Computed values

Mn3B4 in Immm by DFT-PBE => a-axis lattice constant 2.952 Å, unit-cell edge length b 2.983 Å, unit-cell edge length c 12.654 Å [experiment: a = 2.96, b = 3.032, c = 12.86 Å (diffraction, on the paper's own axes)]
iodine monochloride in P21/c by HSE06, corrected for spin-orbit coupling (remark: it relaxed far from the starting structure) => calculated bandgap 2.96 eV
cerium tetraboride in P4/mbm by BEEF-vdW => net spin moment 0.09 μ_B/atom
europium oxysulfate in C2/c by BEEF-vdW => spin contribution to the Eu magnetic moment 6.16 Bohr magnetons, spin contribution to the O magnetic moment 0.34 Bohr magnetons
HgSb4S8 in C2/c by HSE06, corrected for spin-orbit coupling => calculated Eg^dir 2.47 eV
HfGeO4 in I41/a by revTPSS => shear modulus (isotropic average) 94.8 GPa, polycrystalline elastic modulus E 251 GPa, effective isotropic Poisson ratio 0.322, C11 428 GPa, C12 181 GPa, C13 142 GPa
wurtzite-stannite copper cadmium germanium sulfide in Pmn21 by r2SCANh => V/N 19.8 Å³ per atom [experiment: volume 19.85 Å³/atom (diffraction)]
NaAlGe in P4/nmm by vdW-DF-cx => formation energy from the elements -0.21 eV per atom